formula; space group; system; theory; calculated band gap [eV]; observed
AlTlPAs; No. 8; in the InAlPAs lattice; GW (G0W0@r²SCAN); 1.06; -
GaAl3N2P2; Pm; +4.5% uniaxial strain along [001]; evGW@r²SCAN; 1.83; -
Cd4S2SeTe; Cm; -; hybrid DFT (HSE06); 1.42; -
zinc monoxide (ZnO); No. 136; +2.4% strain applied along the [001] axis; evGW0@r²SCAN; 2.79; ZnO (phase not stated): band gap = 3.4 eV (intrinsic, undoped)
BiAgBaS₃; No. 11; -; HISS; 2.12; -
lithium niobate-type zinc metagermanate; -; -; hybrid DFT (HSE06); 3.71; -
cadmium monoxide (CdO); No. 62; in the HgO lattice; DFT-LDA; 0.00; unstrained CdO (Fm-3m): optical gap = 2.1 eV (mostly optical values, may exceed electronic gap)
W3Ta; Pm-3n; -; MS2; 0.00; -
Ti₄C₃Si; No. 25; -; optB88-vdW; 0.00; -
lanthanum orthovanadate (LaVO₄); No. 15; in the LaNbO₄ lattice; HISS; 5.21; unstrained LaVO4 (monoclinic monazite, P21/c): band gap = 3.5 eV (powder)
W₂VZr; No. 123; in the NbVW₂ lattice; PBEsol+DMFT; 0.00; -
GeSiC; No. 44; under uniaxial strain of +3% in the [100] direction, other dimensions fixed; DFT (PBEsol); 0.00; -
Al₃ScN₄; No. 6; +3% equibiaxial strain in (100), other strain components zero; hybrid DFT (HSE06); 4.40; -
rock-salt zirconium(III) nitride; -; -; DFT (r2SCAN); 0.00; band gap = 0 eV (NaCl type, a metal, no gap)
carborundum (SiC); No. 156; -; GW (G0W0@HSE06); 3.03; SiC (phase not stated): band gap = 3.0 eV (indirect, at low temperature)
cinnabar (HgS); P3221; -; SCAN+rVV10; 1.82; band gap = 2.03 eV (α, direct)
Sn₃Ge₂Si; No. 119; -; HISS; 0.83; -
Pt₂HfS₆; No. 12; -; PBEsol+SOC; 0.94; -
BaSrSeSO8; P3m1; -0.5% biaxial strain in the (10-10) plane; hybrid DFT (HSE06); 6.22; -
nickel ditelluride (NiTe₂); No. 205; -; SOGGA; 0.00; NiTe2 (P-3m1): band gap = 0 eV (a metal, no gap)
GaScN₂; No. 156; -3% strain applied along the [1-100] axis; DD-r²SCANH; 3.64; -
TiInNaF₆; No. 149; -; DFT (r2SCAN); 2.63; -
YLa₃O; No. 221; in the La₃InO lattice; DFT (r2SCAN); 0.00; -
RuWTa₂; No. 216; -; DFT-LDA; 0.00; -
Al2PAs; R-3m; -; revTPSS; 0.00; -
barium fluorotitanate (BaTiF₆); No. 225; -; AM05; 4.94; -
ReRh2; Cmcm; +2% biaxial strain in the (010) plane, other dimensions held; hybrid DFT (HSE06); 0.00; -
PdMgSrGe₂; No. 119; under +4.5% shear between [100] and [001]; DFT (r2SCAN); 0.00; -
Sr2ZnCd3Sn2Si2; C2; on the lattice of Sr2ZnCd3Ge2Si2; HISS; 0.00; -
Mo₂TiTa; No. 12; in the TaWMo₂ lattice; DFT (PBEsol); 0.00; -
CdAg₂SiSe₃Te; No. 8; -; hybrid DFT (HSE06); 1.18; -
Ba2In2O5; I-42m; -; r²SCAN+D4; 2.05; Ba2In2O5 (Ima2): optical gap = 2.94 eV (at an unstated temperature, by diffuse reflectance spectroscopy, on a polycrystal)